Calculated properties

crystal, symmetry, system, theory, result, experiment
MgPd₆Ta, No. 123, -, GGA-PBEsol, frequency of the lowest Γ-point optical mode (negative values denote imaginary frequencies) 111.3 1/cm; basal-plane resistivity due to electron-phonon scattering at 300 K 12.20 μΩ cm; ρph(300 K) along c 29.02 μΩ cm; electron-phonon coupling parameter 0.191; electron mean free path at 300 K 20.77 nm, -
MgRhSc, No. 107, -, r²SCAN, frequency of the lowest Γ-point optical mode (negative values denote imaginary frequencies) 176.3 1/cm, -
CdIn₂S₄, No. 121, applied [001]–[100] shear of +3%, r²SCAN, frequency of the lowest Γ-point optical mode (negative values denote imaginary frequencies) 67.38 1/cm; mean electronic dielectric constant ε∞ 5.418; static refractive index n(0) averaged over directions 2.328, unstrained CdIn2S4 (Fd-3m): refractive index 2.55; unstrained CdIn2S4 (Fd-3m): electronic permittivity 6.5
AlInMg₃S₆, No. 160, -, PET-OMat-S+D3(BJ) (machine-learned potential), frequency of the lowest Γ-point optical mode (negative values denote imaginary frequencies) 27.32 1/cm, -
HgMg4SSe4, R3m, -, r²SCAN, frequency of the lowest Γ-point optical mode (negative values denote imaginary frequencies) 22.25 1/cm, -
AsGa₂In₃N₄, No. 160, -, r²SCAN, frequency of the lowest Γ-point optical mode (negative values denote imaginary frequencies) 44.83 1/cm, -
Ca2AgSn, P4/mmm, -, GGA-PBEsol, frequency of the lowest Γ-point optical mode (negative values denote imaginary frequencies) 77.44 1/cm, -
ordered Mg₀.₇₅Hg₀.₂₅Te, No. 215, -, optB88-vdW, frequency of the lowest Γ-point optical mode (negative values denote imaginary frequencies) 34.48 1/cm, -
TaNb2Cr2Mo, Cmmm, +2.4% biaxial strain in the (010) plane, r²SCAN, frequency of the lowest Γ-point optical mode (negative values denote imaginary frequencies) 56.31 1/cm, -
Au₂BaGa₂, No. 139, -, HSE, frequency of the lowest Γ-point optical mode (negative values denote imaginary frequencies) 56.20 1/cm, -
InN₃ScY, No. 156, -, r²SCAN, "frequency of the lowest Γ-point optical mode (negative values denote imaginary frequencies) 106.8 1/cm; mean phonon thermal conductivity κph at a temperature of 300 K 10.03 W/m-K; in-plane (⊥ c) lattice thermal conductivity at 300 K 11.01 W/m-K; κL,c(300 K) 8.091 W/m-K; mean phonon thermal conductivity κph at 300 K, excluding phonon-isotope scattering 10.04 W/m-K", -
CdZn4S3Te2, R3m, at 1 GPa, r²SCAN, frequency of the lowest Γ-point optical mode (negative values denote imaginary frequencies) 27.59 1/cm, -
Cd4S2SeTe, R3m, -, Stillinger-Weber (force field), frequency of the lowest Γ-point optical mode (negative values denote imaginary frequencies) 47.29 1/cm, -
2H-S₂Sn, -, P = 3 GPa, r2SCAN+D3(BJ), "frequency of the lowest Γ-point optical mode (negative values denote imaginary frequencies) 218.9 1/cm; mean phonon thermal conductivity κph at a temperature of 300 K 13.35 W/m-K; in-plane (⊥ c) lattice thermal conductivity at 300 K 17.57 W/m-K; mean phonon thermal conductivity κph at 300 K, excluding phonon-isotope scattering 13.79 W/m-K", "S2Sn (P-3m1): thermal conductivity 3.45 W/(m K) (nanostructure, 16 nm, in the basal plane, 295 K, microfabricated thermoelectric measurement platform)"
Cu₃V, No. 225, -, HSEsol, frequency of the lowest Γ-point optical mode (negative values denote imaginary frequencies) 185.6 1/cm, -
Nb2Si, I4/mcm, -, HSE, frequency of the lowest Γ-point optical mode (negative values denote imaginary frequencies) 139.2 1/cm, -